First-principles data

1. Co2PdPtNi4 in P2/m, No. 10, superlattice period 1 + 1: GGA-PBE net spin moment 0.87 μ_B/atom
2. MnNiSeTe in P3m1, No. 156: HSE03 (remark: doubtful) net spin moment 0.75 μ_B/atom
3. Co2NiPtSi4 in Pmm2, No. 25, superlattice period 2 + 2: GGA-PBEsol net spin moment 0.07 μ_B/atom
4. Sn2ZrRuO6 in R3m, No. 160: LDA net spin moment 0.20 μ_B/atom
5. Cr2RhCo in Fm-3m, No. 225: RPBE net spin moment 1.50 μ_B/atom
6. Co2Ni2CuPd in P3m1, No. 156, superlattice period 1 + 1: GGA-PBE net spin moment 0.83 μ_B/atom
7. LaCeCu2Sn2 in P-3m1, No. 164, superlattice period 1 + 1: r²SCAN net spin moment 0.16 μ_B/atom
8. FeCoNi in Pmm2, No. 25, superlattice period 1 + 1: GGA-PBE net spin moment 1.59 μ_B/atom [observed: Fe0.333Co0.333Ni0.333 (alloy, Fm-3m): saturation moment per atom = 1.702 μB (5 K, SQUID magnetometry)]
9. CoNiCu in P3m1, No. 156: GGA-PBE net spin moment 0.71 μ_B/atom
10. VTe2, sheet, two layers, parallel, Te over a deeper Te: LDA (VWN) net spin moment 0.00 μ_B/atom
11. SrCaCo2O4 in P4/mmm, 2 + 2 superlattice: WC net spin moment 0.53 μ_B/atom
12. CuCo2Ge2 in Pmma, No. 51: r²SCAN net spin moment 0.16 μ_B/atom
13. GdScO3 in P3m1, 1 + 1 superlattice: GGA-PBE net spin moment 1.40 μ_B/atom
14. MnCoPtNi in Pmmm, No. 47: LDA net spin moment 1.20 μ_B/atom
15. TiCuNiAl in P4mm, No. 99: GGA-PBE net spin moment 0.13 μ_B/atom
16. BiFeO3 (bismuth ferrite) in R3c, No. 161: GGA-PBEsol (remark: not the ground state) net spin moment 0.64 μ_B/atom [observed: BiFeO3 (perovskite): saturation moment per atom = 0.01 μB (in a saturating field, 5 K, weak ferromagnetism of canted antiferromagnet, epitaxial film, SQUID magnetometry)]
17. EuTl2 in P63/mmc, No. 194: GGA-PBEsol net spin moment 2.34 μ_B/atom
18. CoIr in P-6m2, 1 + 1 superlattice: r²SCAN (remark: not the ground state) net spin moment 1.29 μ_B/atom
19. NiClBr, nanosheet: LDA net spin moment 0.67 μ_B/atom
20. Ta2NbVC4 in P-6m2, 1 + 1 superlattice: AM05 net spin moment 0.00 μ_B/atom
21. Mn2S2TeSe in P2/m, No. 10, superlattice period 2 + 2: rev-vdW-DF2 net spin moment 0.89 μ_B/atom
22. La2MnCoGe2 in P-4m2: BLYP (remark: doubtful) net spin moment 0.24 μ_B/atom
23. CoBr2 (cobalt bromide), nanosheet, bilayer, parallel stacking, Br above subsurface Br: LDA (VWN) net spin moment 1.00 μ_B/atom
24. MoWRu4Co2 in P-6m2, No. 187, superlattice period 2 + 2: GGA-PBE net spin moment 0.38 μ_B/atom
25. MoVS2TeSe in P3m1, No. 156, superlattice period 1 + 1: PBE+D3(BJ) net spin moment 0.11 μ_B/atom
26. CrPCl, nanosheet, bilayer, 180° twist, P on top of Cr: HSE net spin moment 0.67 μ_B/atom
27. TiCrN2 in P4/nmm, No. 129, superlattice period 4 + 4: GGA-PBEsol (remark: not the ground state) net spin moment 0.55 μ_B/atom
28. Ta2MoCo in Fm-3m, No. 225: LDA net spin moment 0.21 μ_B/atom
29. Li2VSeS in Cmm2, 2 + 2 superlattice: GGA-PBEsol net spin moment 0.49 μ_B/atom
30. MnCo3 in Pmm2: GGA-PBE (remark: doubtful) net spin moment 0.43 μ_B/atom [observed: Co0.75Mn0.25 (alloy, Fm-3m): saturation moment per atom = 0.5 μB (magnetisation)]
31. Ta2WCo in Fm-3m, No. 225: LDA net spin moment 0.21 μ_B/atom
32. TiNbCrN3 in P-3m1, No. 164: r²SCAN net spin moment 0.43 μ_B/atom